Simulation summary

With r2SCAN+D3(BJ), we obtain for C4H10O [#1] (under 1.5 GPa pressure) an average volume per atom of 6.7 A^3/atom. In experiments on C4H10O (P1) at ambient pressure, the volume is 7.99 Å³/atom (110 K, diffraction).
With MACE-MPA-0 (machine-learned potential), we obtain for LaYAsSb [#160] an average volume per atom of 29.8 A^3/atom.
Calculations on MgB2GeO6 [#148] with DFT-r2SCAN yield an average volume per atom of 8.7 A^3/atom.
With DFT-HSE06, we obtain for NaO2Cl [Cmcm] a computed band-gap energy of 4.31 eV.
Calculations on Sr3WO6 [#12] (under biaxial strain of -1% in the (010) plane) with DFT-HSE06 yield a computed band-gap energy of 4.46 eV.
Calculations on Mg3AlN3 [#194] with DFT-PBEsol (remark: without LO-TO splitting) yield a highest Γ-point phonon frequency of 982 cm-1.
With DFT-PBEsol, we obtain for GeSi5 [#42] an average volume per atom of 21.6 A^3/atom.
With PET-OMAD-S (machine-learned potential), we obtain for BaRh3Pb2 [P6/mmm] an average volume per atom of 21.8 A^3/atom.
Calculations on Fe5PtPdNi3 [P4mm] with DFT-PBEsol yield a heat of formation of -0.04 eV/atom.
With SevenNet-0 (machine-learned potential), we obtain for Ca2TaCo4Si3 [#115] an incompressibility of 122 GPa.
Calculations on RbTiPO5 [#33] (under 2.5 GPa pressure) with DFT-PBEsol yield an average volume per atom of 13.5 A^3/atom. When RbTiPO5 (Pna21) at ambient pressure is measured, the volume is 14.00 Å³/atom (diffraction).
With DFT-PBEsol, we obtain for Ag5Zn3 [P4/mmm] an average volume per atom of 15.6 A^3/atom.